DFT results

SiO2 [Ama2] | DFT (r2SCAN) | atomic volume: 15 Å^3/atom; vs expt.: SiO2 (P3221): volume = 12.55 Å³/atom (diffraction)
YWAs3 [P21/m], -1% biaxial strain in the (001) plane | DFT-PBEsol | calculated Eg: 0.0 eV
Li4Zn3 [I4/mmm] | WC | heat of formation: -0.1 eV/atom
Hg6La2SiGe [Amm2] | hybrid DFT (HSE06) | average DOS within approximately ±0.2 eV of the Fermi level: 0.233 states/eV per atom
Zr4C2AsSe [P-6m2] | GAM | heat of formation: -0.5 eV/atom
Zr2TaSiGe [Pmc21] | DFT (r2SCAN) | atomic volume: 18 Å^3/atom
Mn2HfP2 [I4/mmm] | BLYP | average DOS within approximately ±0.2 eV of the Fermi level: 0.712 states/eV per atom
C4MnNS5 [C2/c], at 2 GPa | rVV10 | hole conductivity effective mass (directional harmonic mean): 1.190 m₀
Co5B2 [C2/c] | DFT (r2SCAN) | average DOS within approximately ±0.4 eV of the Fermi level: 0.835 states/eV per atom | spin polarization around the Fermi energy: -61.02 % | highest spin magnetic moment among all atomic sites: 1.508 μ_B
SnCu6Sr2 [C2/m] | hybrid DFT (HSE06) | atomic volume: 19 Å^3/atom
BiAg3O4 [Aem2] | MACE-MPA-0 (machine-learned potential) (remark: doubtful) | heat of formation: -0.5 eV/atom
CoAuMnGe [F-43m] | DFT-PBEsol (remark: without LO-TO splitting) | highest-frequency Γ mode without LO–TO splitting: 205 1/cm
Ga2ReMnNd2 [P-4m2] | DFT-PBEsol | average DOS within approximately ±0.2 eV of the Fermi level: 2.217 states/eV per atom | spin polarization around the Fermi energy: 61.70 % | highest spin magnetic moment among all atomic sites: 2.998 μ_B
Mg2SnSiAs4 [I-4], +2% biaxial strain in the (100) plane | DFT (LDA) | atomic volume: 25 Å^3/atom
15R-ZnS [R3m], +2.25% shear strain between [1-100] and [11-20] | WC | hole conductivity effective mass (directional harmonic mean): 0.465 m₀ | strain energy per atom: 0.952 meV atom⁻¹ | tangential stress: 0.656 GPa; vs expt.: unstrained ZnS (phase not stated): hole mass = 0.57 m_e (average weighted mass)
R-phase FeBiO3, (11-20) in-plane biaxial strain of +2%, no out-of-plane cell relaxation | hybrid DFT (HSE06) | nearest-neighbor distance averaged over all atoms: 1.995 Å | shortest Bi–neighbor distance in the first coordination shell: 2.194 Å | largest Bi–ligand distance in the first coordination shell: 2.673 Å
HgPbSe2 [C2/m] | DFT-PBEsol | heat of formation: -0.3 eV/atom
tetragonal CsO2, (001) in-plane biaxial strain of +2.4%, no out-of-plane cell relaxation | DFT (r2SCAN) (remark: without LO-TO splitting) | highest-frequency Γ mode without LO–TO splitting: 1193 1/cm; vs expt.: unstrained CsO2 (I4/mmm): highest zone-centre phonon = 1134 cm⁻¹ (powder, 295 K, Raman)
Cu3Lu3SeS5 [P31m] | DFT-PBEsol | heat of formation: -1.4 eV/atom
Hg4CdMgP4 [C2/m] | DFT-PBEsol | heat of formation: 0.1 eV/atom
Bi3La4Te [P2/c] | DFT-PBEsol | heat of formation: -1.2 eV/atom
RbNa2Bi [Pmmn] | hybrid DFT (HSE06) | calculated Eg: 0.3 eV
HgCu2SiS2TeSe [P1], (001) in-plane biaxial strain of -4.5% | PET-OMAD-S (machine-learned potential) | atomic volume: 21 Å^3/atom
RbKCdO2 [I4mm] | PBEsol+D3(BJ) | calculated Eg (direct): 1.601 eV